First-principles data

- B4Mn4NbW2 (space group I4/mmm): r²SCAN bulk modulus B 275 GPa
- MgMo3N6V (space group P6322): GGA-PBEsol cell volume per atom 9.8 A^3/atom
- CeO4Th (space group I41/amd): r²SCAN bulk modulus B 194 GPa
- AgCsCuF6 (space group C2/c): r2SCAN+rVV10 calculated density 4.87 g cm⁻³, formation energy with respect to competing phases 5 meV atom⁻¹, cohesive energy per atom 3.45 eV per atom
- BiNaPo6Sr6Te2 (space group Fm-3m): r2SCAN+rVV10 net magnetic moment μ 0.00 μB per atom
- Cs8Ga7H4O20Tc (space group P1): r2SCAN+rVV10 heat of formation -1.88 eV per atom
- NiMnS2 (space group P-6m2): r2SCAN+rVV10 net magnetic moment μ 0.00 μB per atom
- Cu2Ge2O5 (space group C2): r²SCAN net magnetic moment μ 0.00 μB per atom
- CaMgNbO6Y (space group P21): r²SCAN cell volume per atom 11.8 A^3/atom
- V3Fe5Zn2 (space group P4mm): r²SCAN cell volume per atom 12.6 A^3/atom
- Cu5InSe4 (space group Pc): r2SCAN+rVV10 calculated density 6.32 g cm⁻³, formation energy with respect to competing phases 46 meV atom⁻¹, cohesive energy per atom 3.67 eV per atom, DOS(EF) 0.09 per eV per atom
- InVO4 (space group Cmcm), gap: HSE06, wavelength: 589, thickness: 500: r2SCAN+rVV10 calculated Kane energy at the minimum direct band gap 0.00 eV
- O9PbV4 (space group P4/n): r2SCAN+U heat of formation -2.31 eV per atom
- SrNbWTe5 (space group P-1): r²SCAN net magnetic moment μ 0.00 μB per atom
- ordered Ba0.4Ca0.6O (space group C2/m): r2SCAN+rVV10 net magnetic moment μ 0.00 μB per atom
- YSe2F (space group Pmmm): r2SCAN+rVV10 cell volume per atom 22.4 A^3/atom
- Co2FeMnSi4Th2 (space group P-4m2): r²SCAN cell volume per atom 16.4 A^3/atom
- thortveitite-type O7Sc2Si2: r²SCAN ε∞ (r2SCAN) 3.33
- BiGa4Mo4Sb3Se20 (space group P1), no spin: r2SCAN+rVV10 calculated density 5.86 g cm⁻³, cohesive energy per atom 3.71 eV per atom
- Bi2CuCoO6 (space group P21/m): HSE06+D3 net magnetic moment μ 0.00 μB per atom
- Al2GeMn2Ru (space group P4/mmm): r²SCAN max. atomic moment 3.20 μB, saturation magnetization 0.00 T, absolute spin polarisation at the Fermi level 0.00 %, energetic preference for ferromagnetism over the lowest-lying alternative ordering -193 meV per magnetic atom
- WGe2 (space group I4/mmm), (103) surface: r²SCAN E_surf 1.77 J m⁻²
- La2O12Re4Sr (space group Pmm2): HSE heat of formation -2.08 eV per atom
- BeMnO2 (space group Pca21): r2SCAN+U max. atomic moment 4.01 μB, saturation magnetization 0.00 T, energetic preference for ferromagnetism over the lowest-lying alternative ordering -182 meV per magnetic atom
- HfTa2W4 (space group I4/mmm): r²SCAN calculated density 17.72 g cm⁻³, formation energy with respect to competing phases 121 meV atom⁻¹, cohesive energy per atom 7.75 eV per atom, DOS(EF) 0.84 per eV per atom
- LiAlCr4S8 (space group F-43m): r²SCAN bulk modulus B 83 GPa
- D019 Co3Ti (space group P63/mmc): r²SCAN cell volume per atom 11.6 A^3/atom; vs experimental value: Co3Ti (Pm-3m): volume = 11.80 Å³/atom (diffraction)
- Ge2IrO6 (space group P21/c): r²SCAN calculated density 8.19 g cm⁻³, formation energy with respect to competing phases 9 meV atom⁻¹, cohesive energy per atom 5.07 eV per atom, DOS(EF) 0.18 per eV per atom
- CrMoO3 (space group R3c): r2SCAN+U heat of formation -2.12 eV per atom
- MAB phase AlB2Mn2, (061) surface: r²SCAN E_surf 1.95 J m⁻²
- MgMnSc4 (space group F-43m), double counting: fixed, bands: r2scan, kelvin: 600: r2SCAN+DMFT at 600 K with a fixed double counting, paramagnetic paramagnetic DMFT band gap 0.0 eV, ratio of the DMFT effective mass to the band mass 1.07, DMFT electronic specific heat coefficient per formula unit 18.1 mJ/(mol K²), largest PM-state long-lived site magnetic moment along one axis calculated with DMFT 0.32 μB, largest instantaneous local magnetic moment along one axis from DMFT 1.94 μB
- BaCl8Cs6 (space group Fm-3m): HSE calculated minimum direct band gap 6.20 eV